Computed values

Ni2TiSrAs2 (space group #160) | PET-OMat-S (machine-learned potential) | shear modulus (Hill average) 41.62 GPa | Young's modulus (Hill average) 106.8 GPa | elastic constant C11 159.1 GPa | elastic constant C12 53.69 GPa | elastic constant C13 51.64 GPa | elastic constant C33 115.7 GPa
Ti2ZrBa3O9 (space group #25), +2% uniaxial strain along [001], other dimensions held | DFT (r2SCAN) | energy relative to the unstrained cell 2.551 meV/atom | uniaxial stress, positive in tension 3.313 GPa
ReMoS3Se (space group #156) | r2SCAN+rVV10 | density of states within about 0.2 eV of the Fermi level 0.403 states/eV per atom
CrIr2O6 (space group #136) | PBE+U | net moment 0.26 μB/atom
Al2NiCo (space group #123) | DFT (PBEsol) | net moment 0.13 μB/atom
rock-salt SrSe (space group #225), -1.2% uniaxial strain along [001] | PBE+D3(BJ) | volume 29.6 Å³/atom; vs expt.: unstrained SrSe (Fm-3m): volume = 30.23 Å³/atom (diffraction)
defect chalcopyrite ZnGa2S4 (space group I-4) | DFT (PBEsol) | volume 20.6 Å³/atom
Hg4TeSe3 (space group #215) | PBEsol+D3 | energy of formation -0.15 eV/atom